formula, space group, case, functional, remark, result, experiment
intermetallic Mg₂Pb, Fm-3m, -, GGA-PBEsol, -, C33 67.5 GPa; C44 28.3 GPa; C66 28.3 GPa, C44 = 30.9 GPa
rock-salt LiF, -, -, r²SCAN, -, binding energy per atom relative to free atoms 4.40 eV/atom, "cohesive energy = 852 kJ/mol (atomization energy of the solid, per formula unit)"
perovskite CaSnO₃, -, -, PBE0, -, unit-cell edge length a 5.672 angstrom; b 7.887 angstrom; lattice constant c 5.509 angstrom, "a = 3.92 Å (perovskite, cubic or pseudocubic perovskite cell, on the paper's own axes)"
EuMnO3, Pnma, -, r2SCAN+U, -, incompressibility 177 GPa, "bulk modulus = 170 GPa (orthorhombic perovskite, 300 K, synchrotron powder XRD in diamond anvil cell)"
In₄(P₂S₆)₃, P2₁/c, -, r2SCAN0, -, cell volume per atom 23.4 Å³ per atom, volume = 22.39 Å³/atom (diffraction)
gold selenide (AuSe), C2/m, -, revPBE, it relaxed far from the starting structure, cell volume per atom 46.5 Å³ per atom, volume = 23.02 Å³/atom (diffraction)
paraelectric SbSI, Pnma, -, LDA, -, C33 37.5 GPa; C44 27.6 GPa; C66 13.2 GPa, -
rock-salt MnS, -, single point on the r2SCAN geometry, G0W0@HSE06 with spin-orbit coupling, -, theoretical Eg 3.47 eV, -